DFT results

1. Au3Pd2Y3 [P-62m], (11-21) face: r2SCAN meta-GGA surface energy per unit area 1.06 J/m^2
2. GaBe2CuS4 [I-42m]: r²SCAN+rVV10 volume per atom 16.3 A^3/atom
3. SnPbTe2 [R-3m]: a search for surface states (r²SCAN+rVV10) (remark: may differ on a face or cut of like energy) computed band gap narrowing due to unoccupied surface states 0.00 eV, computed intrusion of filled surface bands into the bulk gap 0.00 eV, computed part of the energy gap E_g taken up by surface states 0.00 eV
4. sinhalite (AlMgBO4), (100) face: r2SCAN meta-GGA IP 5.11 eV
5. HoAu3(NO2)4(NO3)16 [P-1], (01-1) surface: r²SCAN+rVV10 (remark: may be polar) surface energy per unit area 0.36 J/m^2
6. HgCdTeSe [Cc]: r²SCAN+rVV10 ΔH_f -0.40 eV per atom
7. body-centered cubic trisilver phosphate: HSE06 hybrid DFT volume per atom 14.0 A^3/atom; vs measured: volume 13.68 Å³/atom (diffraction)
8. SrZn3Ga [I4mm]: r2SCAN meta-GGA rigidity modulus 31 GPa, E 80 GPa
9. BeZr2Si [P21/m]: r2SCAN meta-GGA crystallographic density D_x 5.34 g cm⁻³, E_hull (compound itself excluded from the hull) -4 meV per atom, cohesive energy (E_coh) 5.64 eV per atom, density of states at the Fermi energy 0.59 per eV per atom
10. BeCdGe2P4 [I-4]: the study of doping limits (r²SCAN, against HSE06's band edges) upper limit of the Fermi level under n-type doping, measured down from the CBM 0.16 eV, lowest Fermi level attainable by p-type doping, referenced to the VBM 0.25 eV, minimum of the electron and hole doping limits 0.16 eV
11. V6SiSb [Pm-3]: r2SCAN meta-GGA volume per atom 13.8 A^3/atom
12. BiSb2Te3 [P-3m1]: HSE06+D3 ΔH_f -0.15 eV per atom
13. wurtzite indium monoantimonide [P63mc], Ge_Sb center: the study of a defect (r²SCAN+rVV10, against HSE06's band edges) mid-gap defect formation energy in the most favourable chemical-potential limit 0.34 eV
14. CuHg2AlTe4 [Pmn21]: HSE06 hybrid DFT computed E_g (direct) 0.95 eV
15. lithium rubidium molybdate [Cc]: r2SCAN meta-GGA total (electronic + ionic) dielectric constant ε_0 for screening of a point charge 5.3
16. TaSi [P4/nmm]: r2SCAN meta-GGA crystallographic density D_x 11.14 g cm⁻³, cohesive energy (E_coh) 6.63 eV per atom, density of states at the Fermi energy 0.428 per eV per atom